DFT results

r2SCAN predicts that Ta2TiCo9 [P-3m1] has a minimum optical phonon frequency ω_min at the Γ point (imaginary modes negative) of 107.7 cm⁻¹.
RPA@r2SCAN gives AgAuSr [P-6m2] a formation energy of -0.48 eV per atom.
r2SCAN predicts that Ba2PtO4 [Pbam] (remark: without LO-TO splitting) has a highest Γ-point phonon frequency of 567 cm⁻¹.
MS0 gives TaBiCa2O6 [R-3] an average volume per atom of 14.2 Å³/atom.
r2SCAN predicts that Pt2HfCa [P4/mmm] has a formation energy of -1.09 eV per atom.
LDA gives IrCdNaH6 [F-43m] (pressure: 2.5 GPa) (remark: without LO-TO splitting) a highest Γ-point phonon frequency of 2109 cm⁻¹.
HSE06 predicts that CoRhBaSb2 [I-4m2] has a mean density of states in a window of roughly ±0.2 eV centred on E_F of 0.375 states/eV per atom, a near-E_F spin polarization of 1.53 %, a G_H of 34.46 GPa, an E_Hill of 86.39 GPa, a C11 of 131.7 GPa and a C12 of 31.29 GPa.
PET-OMat-S (machine-learned potential) predicts that Cs2H2FCl3 [Fmm2] (-2.4% strain applied along the [100] axis) has an average volume per atom of 29.1 Å³/atom.
BEEF-vdW predicts that Rh2Sn3Pb [Fmm2] has a mean density of states in a window of roughly ±0.2 eV centred on E_F of 0.477 states/eV per atom.
EAM (force field) predicts that AlCuMg [Cmcm] has an average volume per atom of 17.4 Å³/atom.
vdW-DF3-opt1 gives Ga2FeSi [P63/mmc] (-1.2% (0001) biaxial strain) an average volume per atom of 13.4 Å³/atom.
r2SCAN gives GaAuO2 [R-3m] a calculated energy gap of 0.24 eV.
PET-OMAD-S (machine-learned potential) predicts that InAg2Hf [Fm-3m] has a formation energy of -0.09 eV per atom.
optB86b-vdW gives Zn3Cu [I4/mmm] a mean density of states in a window of roughly ±0.2 eV centred on E_F of 0.275 states/eV per atom and an average v_F of 10.57 10⁵ m/s.
HSE06 gives B1 hafnium(III) nitride (shear strain of +5.4% between the [110] and [001] directions) a minimum optical phonon frequency ω_min at the Γ point (imaginary modes negative) of 504.2 cm⁻¹.
PET-OMat-S (machine-learned potential) predicts that Ni2Lu2Te [P-6m2] has a C44 of 36.28 GPa, a polycrystalline Poisson's ratio ν (Hill average) of 0.348, a v_L (polycrystal) of 3.633 km s⁻¹, a polycrystalline shear wave velocity of 1.755 km s⁻¹ and an elastic Debye temperature θ_D of 212.2 K.
AM05 predicts that W [Pm-3n] (-1.5% biaxial strain in the (001) plane) has an average volume per atom of 15.3 Å³/atom. In experiments on unstrained W (Pm-3n), the volume is 16.42 Å³/atom (diffraction).
MACE-MPA-0 (machine-learned potential) predicts that InTi6Ge [P-6m2] has a formation energy of -0.26 eV per atom.
HSE06 predicts that ordered Cd0.25Hg0.5Zn0.25Te0.5S0.5 [Amm2] has a calculated energy gap of 0.60 eV.
r2SCAN+rVV10 gives MoZrGeS6 [P3m1] a mean density of states in a window of roughly ±0.2 eV centred on E_F of 0.193 states/eV per atom.
PET-OMAD-S (machine-learned potential) gives RuLuLiH6 [F-43m] a K_0 of 72 GPa.
PBEsol+SOC gives Co5Nb [F-43m] (pressure: 6 GPa) a mean density of states in a window of roughly ±0.2 eV centred on E_F of 1.628 states/eV per atom, a maximum local spin moment of 1.559 μ_B and a maximum absolute m_orb over all atomic sites of 0.087 μ_B.
AM05 gives HgIn2TeSe3 [Cm] a mixing energy relative to HgIn2Se4 and HgIn2Te4 in the P-42m structure of 3.256 meV per atom.
rMS-RPBEl gives BaCaAu4Si4 [Cmmm] a formation energy of -0.47 eV per atom.